r²SCAN predicts that Heusler LiAg2In (+1% uniaxial strain along [111]) has a V/N of 17.8 Å³ per atom. Experimentally, unstrained LiAg2In (Fm-3m) has a volume of 17.72 Å³/atom (diffraction).
GGA-PBE predicts that MgCdSSe (P3m1) (+2.4% biaxial strain in the (10-10) plane) has a V/N of 27.0 Å³ per atom.
PET-MAD-S 1.6 (machine-learned potential) predicts that Sn5Ge11 (P3m1) (at 2 GPa) has a V/N of 25.9 Å³ per atom.
PET-OMat-S (machine-learned potential) gives Heusler FeCo2In (Fm-3m) (+2% uniaxial strain along [111]) a V/N of 13.4 Å³ per atom. As measured, unstrained FeCo2In (Fm-3m) has a volume of 11.67 Å³/atom (diffraction).
rVV10 predicts that Ge2Sc2Te5 (P-3m1) has a V/N of 29.8 Å³ per atom.
SevenNet-0 (machine-learned potential) gives TlP (Pm-3m) a V/N of 22.3 Å³ per atom.
DFT-LDA predicts that Ga3PSb2 (I-4m2) has a V/N of 24.9 Å³ per atom.
GGA-PBEsol gives Fe3Ni3AlSb (Amm2) (-0.75% biaxial strain in the (001) plane) a V/N of 11.9 Å³ per atom.
GGA-PBEsol predicts that Ni4SiGe3 (Pm) has a V/N of 12.8 Å³ per atom.
GGA-PBEsol gives BaTiO3 (Amm2) (+2% biaxial strain in the (001) plane) a V/N of 13.1 Å³ per atom. Experiment gives unstrained BaTiO3 (Amm2) a volume of 12.85 Å³/atom (diffraction).
SevenNet-l3i5 (machine-learned potential) predicts that ZrSiO4 (P-3m1) has a V/N of 23.0 Å³ per atom. When ZrSiO4 (I41/amd) is measured, the volume is 10.90 Å³/atom (diffraction).
PBE+U predicts that FeNi2F9 (P-3m1) has a V/N of 14.0 Å³ per atom.
GGA-PBE gives Ga2AlAs3 (Imm2) a V/N of 23.8 Å³ per atom.
PET-OMat-S+D3(BJ) (machine-learned potential) gives Sb8Te3Se9 (Pm) (+1% uniaxial strain along [010]) a V/N of 27.9 Å³ per atom.
GGA-PBEsol gives CoAl3 (R-3m) a V/N of 14.0 Å³ per atom.
MACE-MPA-0 (machine-learned potential) predicts that CuPt-ordered Ga2PAs (R3m) has a V/N of 22.2 Å³ per atom.